Computed values

[PBE+D3(BJ)] W₄Se₇S (space group Cm), ε_biax = -2% in the (001) plane: cell volume per atom = 18.9 Å³/atom
[PBEsol] Mg2SiO4 (space group P-3m1), +1% uniaxial strain along [0001]: cell volume per atom = 10.5 Å³/atom; vs expt.: unstrained Mg2SiO4 (Pnma): volume = 10.34 Å³/atom (diffraction)
[PET-MAD-S 1.6 (machine-learned potential)] hafnium titanate (space group I4̄m2), ε_biax = +1.2% in the (001) plane: cell volume per atom = 12.8 Å³/atom
[r2SCAN] ZrNbN₂ (space group R3̄m): crystal density = 7.750 g/cm³, mean distance to the closest neighbouring atom = 2.245 Å, a-axis lattice constant = 3.187 Å, lattice parameter c = 15.51 Å, average nearest-neighbor distance at the 6-coordinate Nb site = 2.242 Å
[PBE] ZrFe6Ge6 (space group P6/mmm), spins alternating (0001) planes: a-axis lattice constant = 5.070 Å, lattice parameter c = 8.096 Å, crystal density = 7.944 g/cm³, mean distance to the closest neighbouring atom = 2.530 Å; vs expt.: ZrFe6Ge6 (P6/mmm): a = 5.053, c = 8.028 Å (300 K, powder neutron diffraction)
[PBE] MgCoO2 (space group R3m) (remark: not the ground state): calculated energy band gap = 0.00 eV
[PBE] Cs₂SnICl₅ (space group I4mm), ε_biax = +3% in the (100) plane: average electron effective mass = 0.61 mₑ
[PBE+D3] AlGaO₃ (space group R3c), ε_biax = -1% in the (112̄0) plane: total energy per atom referenced to zero strain = 2.472 meV atom⁻¹, average in-plane normal stress (+ tensile, − compressive) = -4.278 GPa